First-principles data

| Compound | Symmetry | System | Functional | Result | expt. |
|---|---|---|---|---|---|
| Ga4CO4 | I-4 | - | HISS | computed smallest direct gap 4.367 eV; shear modulus (Hill average) 62.12 GPa; Young's modulus (Hill average) 160.3 GPa; elastic constant C11 175.2 GPa; elastic constant C12 95.65 GPa; elastic constant C13 105.8 GPa | - |
| rhombohedral LaAlO₃ | - | +1% [112̄0] uniaxial strain | DD-PBE0 | computed smallest direct gap 5.545 eV | unstrained LaAlO3 (R-3c): band gap = 5.6 eV (single crystal, optical measurement) |
| CsPN₂ | Fd3̄m, No. 227 | - | MN12-SX | computed smallest direct gap 4.616 eV | - |
| gamma-Mg₂GeO₄ | - | (001) plane strained biaxially by +1% | hybrid DFT (HSE06) | computed smallest direct gap 5.131 eV | Mg2GeO4 (spinel, Fd-3m): optical gap = 5.1 eV (film, spectroscopic ellipsometry) |
| Sn₂HfSiO₈ | Cmm2, No. 35 | - | DFT (r2SCAN) | computed smallest direct gap 2.792 eV | - |
| AgHgBiF₆ | P3, No. 143 | - | DFT-PBEsol | computed smallest direct gap 1.875 eV | - |
| Sc3YAlN5 | I4mm | - | SCAN | computed smallest direct gap 0.528 eV | - |
| ordered Mg₀.₇₅Zn₀.₂₅Se | Cmmm, No. 65 | - | TPSSh | computed smallest direct gap 1.489 eV | - |
| wolframite-type MgWO₄ | P2/c, No. 13 | (001) plane strained biaxially by +1.6% | hybrid DFT (HSE06) | computed smallest direct gap 4.894 eV | unstrained MgWO4 (P2/c): band gap = 4.95 eV (77 K, excitation threshold of thermally stimulated luminescence) |
| anatase TiO2 | I41/amd | -1% biaxial strain in the (100) plane | DFT (r2SCAN) | computed smallest direct gap 2.888 eV | unstrained TiO2 (anatase, I41/amd): smallest direct gap = 3.5 eV |
| PbBrI | R3̄m, No. 166 | (0001) plane strained biaxially by -2% | HSE06+D3 | computed smallest direct gap 2.910 eV; energy relative to the unstrained cell 3.083 meV/atom; mean in-plane stress, positive in tension -0.604 GPa | - |
| 2H-MoTe₂ | - | - | DD-r²SCANH | computed smallest direct gap 1.342 eV | smallest direct gap = 1.06 eV (roughly, as the A exciton's energy, at an unstated temperature, by spectroscopic ellipsometry, on exfoliated multilayer flakes) |
| Tl₃Ga₃SeS₂Te₃ | P1, No. 1 | P = 2 GPa | DFT (LDA) | computed smallest direct gap 0.605 eV | - |
| Mg5SSe4 | Immm | +1.2% uniaxial strain along [010] | rVV10 | computed smallest direct gap 1.793 eV | - |
| TlBiCl₆ | P312, No. 149 | - | r²SCAN+D3(BJ) | computed smallest direct gap 2.611 eV | - |
| Ba₂Cu₃AgO₄ | C2/m, No. 12 | P = 4.5 GPa | DFT (r2SCAN) | computed smallest direct gap 1.907 eV | - |